Simulation summary

Formula, Space group, Theory, Calculated band-gap energy [eV], experiment
SnHgAg2SeS3, Cm, HSE06 hybrid DFT, 0.8, -
CaSiSbP, I212121, r2SCAN meta-GGA, 1.0, -
Hg11PbCs12Sb12Se36, Cm, HSE06 hybrid DFT, 1.9, -
wurtz-stannite HgCu2SiS4, -, HSE06 hybrid DFT, 1.7, -
Al2Ca3P4, C2/c, DD-r2SCANH, 2.1, -
PtZn23Cd8Te32, P-42m, r2SCAN+rVV10, 0.3, -
SnZnCu2Te2Se2, C2, r2SCAN meta-GGA, 0.1, -
LaCa2KF8, I4/mmm, HSE06 hybrid DFT, 8.9, -
Na2ThSe3, C2/m, HSE06 hybrid DFT, 3.2, -
InScSe3, Fddd, HSE06 hybrid DFT, 1.4, -
NbNaO3 (phase Q), -, HSE06 hybrid DFT, 3.8, "optical gap = 3.52 eV (at an unstated temperature, from a diffuse-reflectance Tauc plot, on a powder)"
GaCdON, Pca21, HSE06 hybrid DFT, 1.7, -